Calculated properties

Task: estimate the GGA-PBEsol result for monoclinic Sr₂PdTiO₆ (space group C2/m, monoclinic) (remark: without LO-TO splitting).
Answer: top optical phonon 770 cm⁻¹

Q: What does r2SCAN+rVV10 give for monoclinic Ba(SeCN)₂ (space group C2/c, monoclinic) (remark: without LO-TO splitting)?
A: The top optical phonon is 2091 cm⁻¹.

Task: estimate the r2SCAN+rVV10 result for monoclinic ordered Sn₀.₅Ge₀.₅Te (space group Cm, monoclinic) (remark: without LO-TO splitting).
Answer: top optical phonon 156 cm⁻¹

Q: What does r2SCAN+rVV10 give for orthorhombic Re₂O₅(SO₄)₂ (space group Pbcm, orthorhombic) (remark: without LO-TO splitting)?
A: The top optical phonon is 1417 cm⁻¹.

Q: What does r²SCAN give for PaPtIn (space group F-43m) (remark: without LO-TO splitting)?
A: The top optical phonon is 142 cm⁻¹.

Task: estimate the r2SCAN+rVV10 result for orthorhombic Li₂ZnI₄ (lithium tetraiodozincate) (space group Pmn2₁, orthorhombic) (remark: without LO-TO splitting).
Answer: top optical phonon 314 cm⁻¹

Task: estimate the r2SCAN+rVV10 result for tetragonal CsNa₂AsS₄ (space group I4̄2m, tetragonal) (remark: without LO-TO splitting).
Answer: top optical phonon 408 cm⁻¹

Task: estimate the r²SCAN result for NaSrBN2 (space group Aem2) (remark: without LO-TO splitting).
Answer: top optical phonon 1776 cm⁻¹

Q: What does r2SCAN+rVV10 give for defect chalcopyrite mercury gallium telluride (remark: without LO-TO splitting)?
A: The top optical phonon is 219 cm⁻¹.

Q: What does r²SCAN give for rhombohedral HoCuGeCl₆ (space group R3, rhombohedral) (remark: without LO-TO splitting)?
A: The top optical phonon is 297 cm⁻¹.

Task: estimate the r2SCAN+rVV10 result for triclinic ordered LiBr₁.₅Cl₀.₅O₂ (space group P1̄, triclinic) (remark: without LO-TO splitting).
Answer: top optical phonon 855 cm⁻¹

Q: What does r²SCAN give for monoclinic Sr₂RhTaO₆ (space group P2₁/c, monoclinic) (remark: without LO-TO splitting)?
A: The top optical phonon is 840 cm⁻¹.

Task: estimate the GGA-PBEsol result for RbCdScSe3 (space group Cmcm) (remark: without LO-TO splitting).
Answer: top optical phonon 247 cm⁻¹

Experimentally, CaNb2O6 (Pbcn) has a highest zone-centre phonon of 904 cm⁻¹ (powder, FT-Raman at room temperature).
Q: What does HSE06 give for trigonal CaNb₂O₆ (calcium metaniobate) (space group P3̄1m, trigonal) (remark: without LO-TO splitting)?
A: The top optical phonon is 757 cm⁻¹.

Q: What does r2SCAN+rVV10 give for K2UO4 (space group I4/mmm) (remark: without LO-TO splitting)?
A: The top optical phonon is 691 cm⁻¹.

Task: estimate the r2SCAN+rVV10 result for monoclinic BiCdSe₂I (space group C2/m, monoclinic) (remark: without LO-TO splitting).
Answer: top optical phonon 193 cm⁻¹